First-principles data

| crystal | space group | case | experiment | theory | remark | calculated electronic band gap [eV] |
|---|---|---|---|---|---|---|
| SnAu4Lu | P6/mmm | - | - | DFT (PBEsol) | - | 0.00 |
| ordered Cs0.5Li0.5AuF4 | Imm2 | - | - | HSE06 hybrid DFT | - | 4.29 |
| La2MgSc | Pmm2 | - | - | MS0 | - | 0.00 |
| Ga2CS | P-4m2 | - | - | HSE06 hybrid DFT | - | 1.12 |
| ordered ZnGe0.5Si0.5Sb1.5P0.5 | P1 | - | - | HSE06 hybrid DFT | - | 0.84 |
| FeIr4 | R-3m | - | - | r2SCAN meta-GGA | - | 0.00 |
| Pt2NbTaLa | I-4m2 | - | - | M11-L | - | 0.00 |
| HfO | P-62m | - | - | r²SCAN+SOC | - | 0.00 |
| AlSr | Cmcm | - | - | r²SCAN+D3(BJ) | - | 0.00 |
| Cd3ZnTe3S | Pmm2 | +1% uniaxial strain along [001] | - | HSE06 hybrid DFT | - | 1.21 |
| KAuS | Cmcm | - | - | PBEsol+D3 | - | 1.99 |
| ZnLiCsF6 | P312 | +4.5% shear, axes [11-20] and [1-100] | - | HSE06 hybrid DFT | doubtful | 0.47 |
| YInTe2 | R3m | keeping the InBiTe2 lattice | - | HSE06 hybrid DFT | - | 0.60 |
| hexagonal LiO | P63/mmc | +1.6% (0001) biaxial strain, out-of-plane dimension fixed | unstrained LiO (P63/mmc): optical gap 3.0 eV (powder, 295 K, UV/Vis diffuse reflectance) | HSE06 hybrid DFT | - | 4.28 |
| AlCoVLi | F-43m | - | - | r2SCAN meta-GGA | - | 0.46 |
| ScLi2O6I | R-3 | under 8 GPa | - | M05 | - | 5.98 |
| GaInScN3 | P3m1 | +1.5% [0001] uniaxial strain | - | r2SCAN meta-GGA | - | 1.94 |
| PbHgSe | P3m1 | keeping the HgSnSe lattice | - | LDA (VWN) | - | 0.00 |
| ordered Sn0.125Ge0.25Si0.625 | I-42m | - | - | r²SCAN50 | - | 2.91 |
| Y3Pt2Ga | P4/mmm | - | - | mBEEF | - | 0.00 |
| CsRbLi2Br2Cl2 | Amm2 | - | - | MS1 | - | 5.22 |
| NbNi2 | P6/mmm | on the lattice of MoNi2 | - | LAK | - | 0.00 |
| ordered Sn0.75Ge0.25S0.5Se1.5 | P3m1 | - | - | r²SCANh | - | 0.74 |
| ordered Mg0.5Zn0.5TlF3 | Fm-3m | - | - | M08-SO | - | 7.46 |